Simulation summary

1. trigonal SnWSe3Te [P3m1, No. 156]: HSE06 density of states within about 0.4 eV of the Fermi level 0.300 states/eV per atom
2. cubic ZnPd7 [Fm-3m, No. 225]: PET-OMAD-S (machine-learned potential) (remark: without LO-TO splitting) top optical phonon 248 cm-1
3. Si2GeSn [Fmm2], at 3 GPa: r2SCAN lattice constant a 4.004 Å, lattice constant b 9.542 Å, lattice constant c 10.21 Å, density 4.216 g/cm³, mean distance to the nearest neighbour 2.414 Å, shortest distance from Sn to its first shell of neighbours 2.557 Å
4. orthorhombic ordered Rb0.5Na0.5Mg0.25Zn0.75As [Fmm2, No. 42], under 4.5 GPa: BEEF-vdW calculated band gap 0.49 eV
5. cubic AlIrFeHf [F-43m, No. 216]: r2SCAN density 12.98 g/cm³, mean distance to the nearest neighbour 2.661 Å, lattice constant a 6.146 Å, mean distance from the Al site to its 8 nearest neighbours 2.661 Å
6. hexagonal MoSi2C3 [P63mc, No. 186]: HSE06 calculated band gap 0.00 eV
7. tetragonal CaTl2GeS4 [I-42m, No. 121]: PBEsol (remark: doubtful) static permittivity 25.5
8. omega-Ti, -1.2% uniaxial strain parallel to [1-100]: AM05 (remark: doubtful: the average over energy may be far from the value at the Fermi level itself, and can even change the other way) density of states within about 0.2 eV of the Fermi level 0.997 states/eV per atom
9. TlNbO4 [P2/c]: SevenNet-0+D3(BJ) (machine-learned potential) (remark: without LO-TO splitting) top optical phonon 755 cm-1
10. orthorhombic CaMgBa2 [Imm2, No. 44]: PET-OMAD-S (machine-learned potential) highest zone-centre vibration of the computed cell 134.7 cm⁻¹
11. tetragonal BiTi2Zr2Sb [I4mm, No. 107]: HSE06 density of states within about 0.2 eV of the Fermi level 0.482 states/eV per atom
12. tetragonal InPt2Mg [I4/mmm, No. 139]: PBEsol elastic Debye temperature 284.4 K
13. RbCuS [P63/mmc]: PET-OMat-S (machine-learned potential) energy of formation -0.66 eV/atom
14. tetragonal PtCa2Se [P4/mmm, No. 123]: MS2 (remark: doubtful: it includes the strain energy of another functional's geometry) energy of formation -1.21 eV/atom
15. rhombohedral PdRh3Ca2 [R-3m, No. 166], in the unit cell of Ca2Rh3Ni: r2SCAN lowest optical phonon at the zone centre (negative if imaginary) 94.36 cm⁻¹
16. Ba2PtH4 [I4/mmm]: PBEsol bulk modulus 39 GPa
17. cubic PtNbTa2 [Fm-3m, No. 225]: r2SCAN phonon-limited resistivity at 300 K 43.5 μΩ cm
18. tetragonal GaCoMg [I4mm, No. 107], in the unit cell of MgRuGa: SevenNet-0 (machine-learned potential) (remark: without LO-TO splitting) top optical phonon 287 cm-1
19. CsBeBrCl2 [Cc], +1.2% uniaxial strain along [100]: r2SCAN longest distance from Cs to its first shell of neighbours 3.682 Å, mean transverse strain -0.125 %
20. tetragonal Pb2AcNaSe4 [I4/mmm, No. 139]: MACE-MPA-0 (machine-learned potential) elastic constant C44 13.57 GPa, highest zone-centre vibration of the computed cell 135.2 cm⁻¹, Poisson's ratio (Hill average) 0.279, longitudinal speed of sound in a polycrystal 3.220 km/s, transverse speed of sound in a polycrystal 1.783 km/s, elastic Debye temperature 190.1 K
21. hexagonal AsTeCl [P63mc, No. 186]: rev-vdW-DF2 (remark: without LO-TO splitting) top optical phonon 254 cm-1
22. tetragonal ordered CdS0.4Te0.6 [I-4m2, No. 119]: TASK hole mass (harmonic mean over directions) 0.359 m_e
23. Cs2RbRhF6 [R-3], +2.25% shear strain between [11-20] and [0001]: PBEsol static permittivity 8.6
24. trigonal ZnBaO2 [P3121, No. 152], -2.4% uniaxial strain parallel to [0001]: PBEsol static permittivity 14.1
25. Ta2PtCu3 [R-3m], on the lattice of Ta2PtAl3: HSE06 lowest optical phonon at the zone centre (negative if imaginary) -44.93 cm⁻¹
26. tetragonal ordered GaAs0.25Sb0.75 [P-4m2, No. 115]: SCAN0 calculated smallest direct gap 1.218 eV; vs observed: GaAs0.25Sb0.75 (alloy, F-43m): band gap 0.68 eV (polycrystal, 300 K, optical)
27. rhombohedral In2LuKBr6 [R3, No. 146]: HSE06 calculated smallest direct gap 4.444 eV, hole mass (harmonic mean over directions) 1.873 m_e, shear modulus (Hill average) 3.25 GPa, Young's modulus (Hill average) 8.93 GPa, elastic constant C11 18.93 GPa, elastic constant C12 14.16 GPa
28. LaMn2O6 [P-31m]: SevenNet-0 (machine-learned potential) (remark: without LO-TO splitting) top optical phonon 624 cm-1
29. hexagonal LiO [P-6m2, No. 187], [0001], [11-20] shear strain component = +1.5%: PET-OMat-S (machine-learned potential) energy relative to the unstrained cell 0.039 meV/atom, shear stress 0.089 GPa
30. FrRb2Ag3As2 [R-3m]: HSE06 volume 32.1 Å³/atom
31. ilmenite-type ZnSiO3 [R-3]: rev-vdW-DF2 volume 9.2 Å³/atom; vs observed: ZnSiO3 (C2/c): volume 11.05 Å³/atom (diffraction)
32. cubic TaGaO4 [F-43m, No. 216], in the unit cell of GaVO4: r2SCANh+SOC calculated band gap 6.45 eV; vs observed: unstrained TaGaO4 (P2/c): band gap 4.61 eV (powder, diffuse reflectance)